First-principles data

Cd4Se3S in P-43m was studied in MACE-MPA-0 (machine-learned potential), where its volume per atom equals 29.2 Å^3/atom.
Within GGA-PBEsol, rock salt titanium mononitride in #225 is found to have a DOS within ~0.2 eV of EF of 0.403 states/eV per atom and a mean carrier speed at the Fermi energy of 7.320 10⁵ m/s.
ilmenite-type calcium tin oxide(0001) surface (film thickness 5.1 Å) was studied in GGA-PBEsol, where its calculated bandgap energy equals 2.79 eV. In the lab, bulk CaSnO3 (R-3) shows a band gap of 4.4 eV (powder, optical absorption).
The (110) surface of chalcopyrite CuInSe2 in I-42d (4.1 Å film) was studied in GGA-PBEsol, where its mean nearest-neighbour (NN) spacing equals 2.418 Å, its slab thickness between the outermost nuclei equals 2.686 Å and its shortest interatomic distance equals 2.314 Å.
Within PET-MAD-S 1.6 (machine-learned potential), PtAu3Bi2Sn2 in #156 is found to have an isotropic shear modulus μ (Hill approximation) of 15.49 GPa, a polycrystalline Young's modulus (Hill) of 43.70 GPa and a Γ-point frequency of the computational cell's topmost phonon branch of 151.6 cm⁻¹.
Within r²SCAN, a Se-on-Te substitution in B1 lead(II) telluride (substituted fraction x = 1/16) is found to have an energy of substitution of -0.20 eV.
A neutral Mo-on-S antisite defect (next to 2 Mo and 1 W) in a sheet of W2MoS6 (cell size N_atoms = 27) was studied in GGA-PBEsol (remark: doubtful), where its CBM depth below vacuum equals 4.86 eV.
Within DFT-LDA, SnPt2S2Se4 in #5 (remark: doubtful: it includes the strain energy of another functional's geometry) is found to have an E_f of -0.44 eV atom⁻¹.
Within GGA-PBEsol, a (311) thin film of palladium (≈10 Å thick, Pd → Co substitution at the outermost Pd sites) is found to have a DOS within ~0.2 eV of EF of 1.494 states/eV per atom, a spin polarisation of the electronic states near the Fermi level of -62.15 % and a max. atomic spin moment ms of 2.190 μB.
Fe2CoNi(110) surface in #123 (film thickness 8.2 Å) was studied in revPBE, where its net magnetization equals 2.04 Bohr magnetons per atom.
Within GGA-PBEsol, a P-on-B substitution in AlB2-type vanadium diboride in #191 (substituted fraction x = 1/16) is found to have a DOS within ~0.4 eV of EF of 0.448 states/eV per atom.
Within r²SCAN+D4, AlCu in P-6m2 (remark: doubtful: it includes the strain energy of another functional's geometry) is found to have an E_f of -0.14 eV atom⁻¹. As measured, AlCu (C2/m) has a formation enthalpy of -9.8 kcal/mol (298 K).
A neutral vacant K site in KLaTi2O6 in #38 (40-atom supercell, elemental reference states) was studied in MACE-MPA-0+D3(BJ) (machine-learned potential), where its energy of formation equals 3.87 eV.
TiMoN2(11-20) surface in #187 (film thickness 8.6 Å) was studied in r²SCAN+rVV10, where its WF equals 4.21 eV.
MgHgZnS3 in P3m1 was studied in HSE06@PBE, where its calculated bandgap energy equals 1.92 eV.
The (11-20) surface of Si2CGe in P3m1 (5.2 Å film) was studied in GGA-PBE, where its WF equals 4.94 eV.